{"formula": "SrS3", "sg": "P-421m", "xc": "hybrid DFT (HSE06)", "cell parameter a [Å]": 6.739, "c-axis lattice parameter [Å]": 3.969, "volumetric mass density [g/cc]": 3.387, "average nearest-neighbor distance [Å]": 2.320}
{"formula": "Ni₂GeS₄", "sg": "#227", "xc": "DFT (r2SCAN)", "cell parameter a [Å]": 9.772, "volumetric mass density [g/cc]": 4.530, "average nearest-neighbor distance [Å]": 2.327, "shortest center-to-vertex distance in the S coordination polyhedron [Å]": 2.327, "distance from sulfur to the furthest atom in its first coordination sphere [Å]": 2.328}
{"formula": "HP3-SiS₂", "case": "pressure: 6 GPa", "xc": "hybrid DFT (HSE06)", "cell parameter a [Å]": 5.097, "c-axis lattice parameter [Å]": 8.865, "volumetric mass density [g/cc]": 2.660, "average nearest-neighbor distance [Å]": 2.111, "shortest center-to-vertex distance in the S coordination polyhedron [Å]": 2.111, "distance from sulfur to the furthest atom in its first coordination sphere [Å]": 2.111, "observed": "SiS2 (I-42d) at ambient pressure: a = 5.42, c = 8.718 Å (X-ray diffraction); SiS2 (Ibam) at ambient pressure: density 2020 kg/m³ (298 K)"}
{"formula": "Pd₅PbAs", "sg": "#123", "case": "ε_biax = -2.4% in the (001) plane", "xc": "DFT (r2SCAN)", "cell parameter a [Å]": 3.945, "c-axis lattice parameter [Å]": 7.423, "volumetric mass density [g/cc]": 11.70, "average nearest-neighbor distance [Å]": 2.577, "shortest center-to-vertex distance in the As coordination polyhedron [Å]": 2.491, "distance from arsenic to the furthest atom in its first coordination sphere [Å]": 2.491}
{"formula": "TaNb4N5", "sg": "R-3m", "case": "at 6 GPa", "xc": "DFT (r2SCAN)", "cell parameter a [Å]": 3.101, "c-axis lattice parameter [Å]": 37.97, "volumetric mass density [g/cc]": 9.808, "average nearest-neighbor distance [Å]": 2.183}
{"formula": "BaAgNiAl5", "sg": "C2/m", "case": "-1.5% uniaxial strain along [010]", "xc": "DFT (r2SCAN)", "cell parameter a [Å]": 8.396, "b lattice parameter [Å]": 10.06, "c-axis lattice parameter [Å]": 8.361, "volumetric mass density [g/cc]": 4.729, "average nearest-neighbor distance [Å]": 2.553, "shortest center-to-vertex distance in the Ni coordination polyhedron [Å]": 2.294}
{"formula": "Cs₄ZnCdSb₂H₂", "sg": "#6", "case": "-1% strain applied along the [001] axis", "xc": "hybrid DFT (HSE06)", "cell parameter a [Å]": 7.916, "b lattice parameter [Å]": 4.686, "c-axis lattice parameter [Å]": 10.84, "volumetric mass density [g/cc]": 4.184, "average nearest-neighbor distance [Å]": 2.596, "shortest center-to-vertex distance in the Cd coordination polyhedron [Å]": 1.872}
{"formula": "Ga2TeSe", "sg": "P63mc", "case": "+1.6% biaxial strain in the (0001) plane", "xc": "r2SCAN+D3(BJ)", "cell parameter a [Å]": 3.980, "c-axis lattice parameter [Å]": 16.36, "volumetric mass density [g/cc]": 5.119, "average nearest-neighbor distance [Å]": 2.506, "shortest center-to-vertex distance in the Te coordination polyhedron [Å]": 2.635, "distance from tellurium to the furthest atom in its first coordination sphere [Å]": 2.635}
{"formula": "Pt₃TeSSe₄", "sg": "#156", "xc": "r2SCAN+D3(BJ)", "cell parameter a [Å]": 3.755, "c-axis lattice parameter [Å]": 15.56, "volumetric mass density [g/cc]": 9.268, "average nearest-neighbor distance [Å]": 2.519}
{"formula": "Ge₂SnSiO₈", "sg": "#47", "case": "-2% strain applied along the [001] axis", "xc": "DFT (r2SCAN)", "cell parameter a [Å]": 2.934, "b lattice parameter [Å]": 6.238, "c-axis lattice parameter [Å]": 6.233, "volumetric mass density [g/cc]": 6.114, "average nearest-neighbor distance [Å]": 1.854, "shortest center-to-vertex distance in the O coordination polyhedron [Å]": 1.743}
{"formula": "PdCuSn4", "sg": "P4/mmm", "case": "+0.75% uniaxial strain along [001]", "xc": "DFT (r2SCAN)", "cell parameter a [Å]": 4.564, "c-axis lattice parameter [Å]": 6.461, "volumetric mass density [g/cc]": 7.955, "average nearest-neighbor distance [Å]": 2.789, "shortest center-to-vertex distance in the Pd coordination polyhedron [Å]": 2.806, "distance from palladium to the furthest atom in its first coordination sphere [Å]": 2.806}
{"formula": "Sc₂Nb₂Fe₂SiGe₃", "sg": "#8", "case": "ε_biax = -0.75% in the (100) plane", "xc": "DFT (r2SCAN)", "cell parameter a [Å]": 9.976, "b lattice parameter [Å]": 3.784, "c-axis lattice parameter [Å]": 9.352, "volumetric mass density [g/cc]": 6.716, "average nearest-neighbor distance [Å]": 2.440, "shortest center-to-vertex distance in the Si coordination polyhedron [Å]": 2.230}
{"formula": "CoGaAl₂", "sg": "#63", "xc": "DFT (r2SCAN)", "cell parameter a [Å]": 3.028, "b lattice parameter [Å]": 9.174, "c-axis lattice parameter [Å]": 7.949, "volumetric mass density [g/cc]": 5.493, "average nearest-neighbor distance [Å]": 2.437}
{"formula": "NbWZr₂S₈", "sg": "#156", "case": "pressure: 1.5 GPa", "xc": "r2SCAN+D3(BJ)", "cell parameter a [Å]": 3.382, "c-axis lattice parameter [Å]": 24.03, "volumetric mass density [g/cc]": 4.992, "average nearest-neighbor distance [Å]": 2.497, "shortest center-to-vertex distance in the S coordination polyhedron [Å]": 2.455, "distance from sulfur to the furthest atom in its first coordination sphere [Å]": 2.533}
{"formula": "OsHBr₂Cl₄", "sg": "#12", "xc": "HSE06+D3", "cell parameter a [Å]": 6.695, "b lattice parameter [Å]": 11.03, "c-axis lattice parameter [Å]": 6.418, "volumetric mass density [g/cc]": 3.777, "average nearest-neighbor distance [Å]": 2.055, "∠(a, c) of the conventional cell [deg]": 113.9}
{"formula": "ZrVS₃Se", "sg": "#6", "case": "+1.5% strain applied along the [010] axis", "xc": "rVV10", "cell parameter a [Å]": 5.848, "b lattice parameter [Å]": 3.580, "c-axis lattice parameter [Å]": 6.123, "volumetric mass density [g/cc]": 4.111, "average nearest-neighbor distance [Å]": 2.472, "shortest center-to-vertex distance in the V coordination polyhedron [Å]": 2.430}